Calculated properties

Within PBE, Ni3O4 (space group Fd-3m) is found to have a cell parameter a of 8.135 angstrom, a D_calc of 5.925 g/cc, a mean nearest-neighbour distance of 1.921 angstrom and a mean nearest-neighbour (NN) distance of nickel for a coordination number of 4 of 1.938 angstrom.
an α-Hf(10-10) slab (film thickness 11.0 Å) was studied in PBEsol, where its density of electronic states g(E) within roughly 0.2 eV on either side of the Fermi level equals 1.274 states/eV per atom.
Within PBEsol+D3(BJ), a (001) film of AgCuSn (about 13 Å thick, with Au for the outermost Sn) (remark: doubtful) is found to have a WF of 4.58 eV.
Neutral V_Si in cubic PtSiS (space group P2_13) (24-site supercell) was studied in r²SCANh (remark: doubtful), where its calculated largest energy gap near the Fermi level equals 0.902 eV.
a L12 TaIr3(111) slab (film thickness 4.5 Å) was studied in optB88-vdW, where its WF equals 4.67 eV.
Within PBEsol, orthorhombic MoMn (space group Cmmm) is found to have a cell parameter a of 3.068 angstrom, a unit-cell parameter b of 4.237 angstrom, a unit-cell parameter c of 4.064 angstrom, a D_calc of 9.486 g/cc, a mean nearest-neighbour distance of 2.546 angstrom and a closest atom–atom distance of 2.546 angstrom.
Within PBEsol, the (100) surface of Cr2PAs (space group Pmn21) (7.8 Å film) (remark: doubtful) is found to have a WF of 4.52 eV.
Within r2SCAN, a sheet of CrCl3 is found to have a calculated band gap of 2.64 eV.
tetragonal VTaC2 (space group P4/mmm) was studied in PBE, where its volume equals 10.3 Å³ per atom.
Within PBE, Li_Ga in monoclinic Ga2Al3 (space group C2/m) (1 in every 12 substituted) (remark: doubtful) is found to have a density of electronic states g(E) within roughly 0.4 eV on either side of the Fermi level of 0.374 states/eV per atom.
rhombohedral Ga2SeS (space group R3m) was studied in HSE06@PBE, where its calculated E_g (direct) equals 1.809 eV.
Within r2SCAN, a monoclinic Cd2HgS2Se(010) slab (space group Cm) (film thickness 8.3 Å) is found to have an ionization potential of 6.02 eV.
Within PBE, a neutral Pt-on-As antisite in Pt5InAs (space group P4/mmm) (28-atom cell) is found to have an average displacement of first-nearest-neighbor atoms away from the defect site of 0.076 angstrom and a greatest distance moved by any host atom of 0.088 angstrom.
Within HSE06@PBE, a chalcopyrite GaAlP2(110) slab (film thickness 7.7 Å) is found to have an ionization potential of 6.03 eV.
tetragonal HfZrN2 (space group P4/mmm) was studied in r2SCAN, where its bulk modulus K equals 273 GPa.
tetragonal Bi2O2Se (space group I4/mmm) was studied in PBEsol, where its volume equals 18.2 Å³ per atom. In experiments on it, the volume is 18.49 Å³/atom (diffraction).